compound; space group; system; measured; functional; remark; result
SnSiO4; P-421m; Sn_Si⁰, 24-atom simulation cell; -; HSE06@PBE; -; "calculated widest gap in the density of states around EF 4.208 eV; calculated HOMO-LUMO energy gap ΔEHL 4.208 eV"
TiTaAl4; Amm2; Zn substituting for Al (site 4 of 4), 1 in 24; -; DFT (PBEsol); -; electronic density of states near the Fermi level (within about 0.4 eV) 0.428 states/eV per atom
CdHgTe2; P3m1; Cd_Te⁰ (next to 1 Cd and 3 Hg), 36-atom simulation cell; -; DFT (PBEsol); -; "average nearest-neighbor outward relaxation at the defect site 0.033 Å; maximum change in position of a host atom 0.310 Å"
ZrPtGe2; Pmn21; (010) surface, 18.6 Å film; -; r²SCAN+SOC; doubtful: it includes the strain energy of another functional's geometry; specific surface energy 1.2 J m⁻²
Sr2HfTiO6; I4/m; Vac_Sr⁰, 40-atom simulation cell; -; r2SCAN meta-GGA; -; largest atomic spin magnetic moment 0.104 μ_B
cubic boron antimonide(110) surface; -; 5.6 Å slab; -; RPBE; doubtful: it includes the strain energy of another functional's geometry; specific surface energy 1.1 J m⁻²
AlAs; -; (110) film, about 14 Å thick, with Sb for the outermost As; -; revPBE+D3; -; electron affinity χ 4.1 eV
Nb2CS2; -; In_Nb in a sheet, substituted fraction x = 1/14; -; DFT (PBE); -; electronic density of states near the Fermi level (within about 0.4 eV) 0.245 states/eV per atom
NiAs-type magnesium telluride; -; -; MgTe (P63mc): volume 33.00 Å³/atom (diffraction); r2SCAN meta-GGA; -; mean atomic volume 26 Å³ per atom
PdNi2; I4/mmm; Zn_Ni, substituted fraction x = 1/18; -; r2SCAN meta-GGA; doubtful: it includes the strain energy of another functional's geometry; substitutional energy -0.8 eV
stishovite (SiO2); P42/mnm; (100) surface, 8.4 Å film; SiO2 (amorphous): mean surface energy 0.259 J/m² (296 K, surface in air, HF solution calorimetry); PET-OMat-S (machine-learned potential); -; specific surface energy 1.0 J m⁻²
RbC8 (rubidium graphite); P6/mmm; -; -; DFT-LDA; -; "second-order elastic constant C33 46.32 GPa; second-order elastic constant C44 5.09 GPa; Poisson's ratio νH in the Hill approximation 0.222"
anatase titanium(IV) oxide(110) surface; -; 6.7 Å slab; TiO2 (anatase, I41/amd): mean surface energy 0.7 J/m²; DFT (PBE); -; specific surface energy 1.2 J m⁻²
MnBiSbTe4; R3m; sheet, 2 layers; -; DFT-LDA; doubtful; ionization potential 4.6 eV
theta-aluminum(III) oxide; -; Vac_O⁰ (site 2 of 3), 30-atom simulation cell; -; DFT (PBE); -; "average nearest-neighbor outward relaxation at the defect site -0.070 Å; maximum change in position of a host atom 0.149 Å"
MnCoPtNi; Imma; -; -; revPBE; doubtful: it includes the strain energy of another functional's geometry; ΔH_mix relative to Co2PtNi (Cmmm) and Mn2PtNi (Cmmm) 6.682 meV/atom
Li2HgI4; P-42m; Vac_I⁰, 28-atom simulation cell; -; DFT-LDA; -; "calculated widest gap in the density of states around EF 1.693 eV; calculated HOMO-LUMO energy gap ΔEHL 0.000 eV"
PtPdTe4; P21/c; (001) surface, 13.3 Å film; -; r2SCAN meta-GGA; doubtful: it includes the strain energy of another functional's geometry; specific surface energy 0.2 J m⁻²
TiSiC2(11-20) surface; P63mc; 8.0 Å slab; -; DFT (PBE); -; specific surface energy 1.8 J m⁻²
Ta2AsP; -; slab model of the (11-20) surface, t ≈ 10 Å, outermost As atoms replaced with Sb; -; HSE06 hybrid DFT; doubtful: the gap is so narrow that the bands may be crossed or inverted; calculated minimum direct energy gap 0.177 eV
CoAl (cobalt monoaluminide); -; slab model of the (001) surface, approximately 12 Å thick, indexed in the ordered unit cell, with Ag on the outermost Al sites; -; DFT (PBEsol); -; total magnetic moment per atom 0.4 μB per atom
InGa4P3As2(010) surface; Cm; 7.9 Å slab; -; DFT-LDA; -; calculated minimum direct energy gap 1.276 eV
Sr2ZrSnO6; I4/m; -; -; PBE0@PBE; -; calculated band gap Eg 6.8 eV
Mn; Fm-3m; (110) surface, 16.1 Å film; -; DFT (PBE); doubtful; specific surface energy 3.0 J m⁻²
Ga5PAs4(11-20) surface; R3m; 8.1 Å slab; -; DFT (PBE); -; ionization potential 5.0 eV
HfMoZrTi2N5; Cm; -; -; DFT (PBEsol); -; mean atomic volume 10 Å³ per atom
InGaAsSb; Pmm2; Pb_Ga, substituted fraction x = 1/8; -; r²SCAN+rVV10; -; substitutional energy 1.1 eV
Sr2TlAsI2; P-6m2; In_Tl, +0.75% biaxial strain in the (0001) plane (indexed on the ordered cell), 1 in 4; -; DFT (PBE); -; "calculated widest gap in the density of states around EF 0.346 eV; calculated HOMO-LUMO energy gap ΔEHL 0.346 eV"
VOCl (vanadium oxymonochloride); -; Va_V⁰ in a sheet, 24-atom simulation cell; -; DFT (PBEsol); -; "geometric thickness (center to center of the outermost atoms) 4.995 Å; average nearest-neighbor outward relaxation at the defect site 0.169 Å; maximum change in position of a host atom 0.220 Å"
WMo2(001) surface; Fmmm; 6.7 Å slab; -; optB86b-vdW; -; WF 4.8 eV
Cs4Si2AsP3; Cm; -; -; DFT (PBEsol); -; mean atomic volume 33 Å³ per atom
HfZrO4; Pc; (010) surface, 15.2 Å film; -; HSE06@PBE; -; electron affinity χ 3.0 eV